First-principles data

formula  symmetry  system  method  remark  result  expt.
Hg1 Pt2 Te3  P3̄m1  biaxially strained by -2% in the (0001) plane  DFT-r2SCAN  -  cell volume per atom 25 Å³ per atom  -
Al1 As2 Ga2 Sb1  Cm  -  GW (G0W0 from PBE)  -  computed min. direct gap 1.073 eV  -
La4BiSb3  Pm-3m  -1.5% uniaxial strain along [001]  PBE+D3(BJ)  -  strain energy E_s 3.227 meV/atom; uniaxial stress σ (positive in tension) -2.204 GPa  -
rock-salt LaAs  Fm-3m  -2.4% biaxial strain in the (001) plane  CHGNet 0.3.0 (machine-learned potential)  without LO-TO splitting  maximum zone-center phonon frequency (no LO-TO splitting) 95 1/cm  -
Ta1 Ti1  P4/mmm  -  DFT-PBE  -  mean density of states in a window of roughly ±0.2 eV centred on E_F 1.554 states/eV per atom  -
Mo1 S4 Ti1  P6̄m2  -  GFN1-xTB (tight binding)  doubtful: it relaxed to a cell whose proportions differ from the given one's by over 8%  Voigt–Reuss–Hill shear modulus 18.72 GPa; E_Hill 50.37 GPa; C11 139.1 GPa; C12 49.68 GPa; C13 15.11 GPa  -
rhombohedral LaAlO3  R-3c  -  PET-OMat-S (machine-learned potential)  -  Voigt–Reuss–Hill shear modulus 115.2 GPa; E_Hill 284.9 GPa; C11 343.1 GPa; C12 108.2 GPa; C13 87.42 GPa; C33 373.3 GPa  C11 337 GPa (Brillouin scattering and ultrasound), C12 151 GPa (Brillouin scattering and ultrasound), C13 93 GPa (Brillouin scattering and ultrasound), C33 411 GPa (Brillouin scattering and ultrasound)
YIn2AlN4  I4/mmm  at 4 GPa  DFT-r2SCAN  -  computed min. direct gap 1.304 eV  -
Cu2 Ga1 In1 O4  P3̄m1  +2.25% shear deformation between [11̄00] and [0001]  DFT-PBEsol  -  strain energy E_s 0.435 meV/atom; tangential stress 0.504 GPa  -
Ga1 In1 O3  R3c  biaxially strained by +2% in the (101̄0) plane  MACE-MPA-0 (machine-learned potential)  -  cell volume per atom 12 Å³ per atom  unstrained Ga1 In1 O3 (P63/mmc): volume 11.42 Å³/atom (diffraction)
Co1 In1 Pd1 Zn1  F4̄3m  pressure: 4 GPa  DFT-PBE  -  total density of states (TDOS) at E_F 0.934 states/eV per atom; average v_F 3.343 10⁵ m/s; near-E_F spin polarization -55.57 %; largest local magnetic moment (spin contribution) 1.069 μ_B  -
Cs2AgYCl6  Fm-3m  +2% biaxial strain in the (001) plane  DFT-PBEsol  without LO-TO splitting  maximum zone-center phonon frequency (no LO-TO splitting) 290 1/cm  -
ordered Cd₀.₂Hg₀.₈S  R3m  -  revPBE  doubtful: the gap is so narrow that the bands may be crossed or inverted  computed band gap 0.1 eV  -
Bi1 Cs2 Cu1 F6  Fm3̄m  -  DFT (LDA)  -  cell volume per atom 17 Å³ per atom  -
Cu1 O1  P4₂/mmc  biaxially strained by +1.5% in the (001) plane  DFT-PBE  -  strain component in the direction normal to (001) -1.023 %  -
Ba1 Mg1 O8 P2 Rb2  P3̄m1  -  DFT (LDA)  doubtful: it includes the strain energy of another functional's geometry  ΔH_f -2.8 eV/atom  -
Ba1 O6 Sr1 Ti2  Pm  uniaxial [100] strain of +1.5%  revTPSS  doubtful  hole effective mass (harmonic mean over directions) 1.196 mₑ  -
Cd1 Pb1 S1 Se1  R3m  (0001) biaxial strain, ε_∥ = +3%, ε_⊥ = 0  vdW-DF-C09  doubtful  conduction-band effective mass 0.22 mₑ  -
In3 O6 Sc1  R3  in the In₃GaO₆ lattice  DFT-PBE  -  computed band gap 2.2 eV  -
NaTl-type LiIn  -  -  DFT-PBE  -  cell volume per atom 21 Å³ per atom  volume 19.53 Å³/atom (diffraction)
ordered W₀.₅Mo₀.₅Te₂  P6̄m2  -  HSE06@PBE  -  computed band gap 1.2 eV  -
ordered Sn₀.₅Ge₀.₅  R3̄m  biaxially strained by +1.5% in the (0001) plane  DFT (LDA)  -  cell volume per atom 29 Å³ per atom  -
ordered Zr₀.₅Hf₀.₅O₂  I4̄m2  -  DFT-HSE06  -  computed min. direct gap 5.905 eV  -
ordered Hg₀.₅Zn₀.₅Se  P3m1  -  Stillinger-Weber (force field)  -  incompressibility 59 GPa  -
Al5 In1 N6  Cm  biaxially strained by +2.4% in the (100) plane  DFT-PBEsol  doubtful  hole effective mass (harmonic mean over directions) 0.797 mₑ  -
Ni6TlAlN2  P4/mmm  +2.25% biaxial strain in the (001) plane, other dimensions held  DFT-PBEsol  -  mean density of states in a window of roughly ±0.2 eV centred on E_F 0.627 states/eV per atom; strain energy E_s 15.30 meV/atom; average in-plane stress (σ_xx + σ_yy)/2 (tensile > 0) 9.286 GPa  -
beta-K₂CO₃  -  -  rev-vdW-DF2  -  conduction-band effective mass 0.60 mₑ  -
Be1 S2 Zn1  P3m1  biaxially strained by +3% in the (0001) plane  DFT-PBE  -  strain component in the direction normal to (0001) -1.300 %  -
ordered GaAs₀.₂Sb₀.₈  Imm2  ε = +1.5% along [100], all other strain components zero  DFT-PBE  -  strain energy E_s 1.582 meV/atom; uniaxial stress σ (positive in tension) 1.295 GPa  -
ordered Si₀.₇₅Ge₀.₂₅O₂  Immm  -  SevenNet-l3i5 (machine-learned potential)  -  cell volume per atom 8 Å³ per atom  -
Mg1 Pb2 Se2 Te1  P3̄m1  -  PET-MAD-S 1.6 (machine-learned potential)  -  cell volume per atom 28 Å³ per atom  -
Al2 Cu1  C2/m  biaxially strained by +0.5% in the (001) plane  DFT-r2SCAN  -  cell volume per atom 14 Å³ per atom  unstrained Al2 Cu1 (I4/mcm): volume 14.96 Å³/atom (diffraction)